DFT results

Within r²SCAN, La2PtAl3 (R-3m) is found to have an EFG tensor eigenvalue Vzz for Pt of 2.49 ×10²¹ V/m² and an EFG asymmetry (Pt) of 0.00.

Within r2SCAN with HSE06 band edges, the point defect Zn_i in cubic Zn3BeSe4 (P-43m) is found to have a ZPL for capture of a valence-band hole (initial charge state 0) of 1.91 eV, a Franck–Condon shift for hole capture at charge 0 of 0.52 eV, a ⟨ħω⟩ (h⁺ capture, initial q = 0) of 29 meV and an emission maximum assuming radiative hole capture by a center of charge 0 of 1.39 eV.

Within r2SCAN with spin–orbit coupling, CoPt2 (I41/amd) is found to have a Co orbital moment for magnetization along [110] of 0.065 μ_B.

tetragonal LaAuSb2 (P4/nmm) was studied in SCAN, where its elastic stiffness coefficient c11 equals 120 GPa, its elastic stiffness coefficient c12 equals 47.4 GPa, its elastic stiffness coefficient c13 equals 54.9 GPa and its elastic stiffness coefficient c33 equals 87.9 GPa.

Within r²SCAN, cubic Ti6PdGe (Pm-3) is found to have a paramagnetic Curie–Weiss temperature of 3.5 K.

Within r²SCAN, monoclinic NiPd2Pt6 (C2/m) is found to have an average QTAIM atomic volume of Ni of 9.8 Å3, an average QTAIM atomic volume of Pd of 14.0 Å3 and an average QTAIM atomic volume of Pt of 15.9 Å3.

the Bi4Ge3O12(100)/SiO2(001) (I-42d) heterojunction was studied in r2SCAN+rVV10 with HSE06 band edges (remark: this method missed its lab check), where its conduction-band offset (Bi4Ge3O12 minus SiO2) equals -2.10 eV.

monoclinic Rb2Cr2NpS6 (C2/m) was studied in r2SCAN shifted to the HSE06 gap, where its n(0) equals 2.31, its electronic dielectric constant equals 5.36, its index of refraction n for 589 nm light equals 2.46, its long-wavelength Δn equals 0.266, its Δn at 589 nm equals 0.357 and its threshold energy for direct absorption of 1 per micrometer equals 3.00 eV.

tetragonal MgZr2Nb (P4/mmm) was studied in r²SCAN, where its A^U equals 1.4.

tetragonal LaSeS (I4/mmm) was studied in r²SCAN, where its T_lum (film thickness 10 nm) equals 70 %.

monoclinic Na2FeRhO4 (P2/m) was studied in r2SCAN with spin–orbit coupling, where its orbital contribution to the Fe magnetic moment with spins oriented along [1 0 −0.16] equals 0.026 μ_B and its μ_orb of Fe (spins ∥ b) equals 0.020 μ_B.

hexagonal ZrCl3 (P6_3/mcm) was studied in r²SCAN, where its volume per atom equals 28 Å³ per atom. Measurements on ZrCl3 (C2/m) find a volume of 40.84 Å³/atom (diffraction).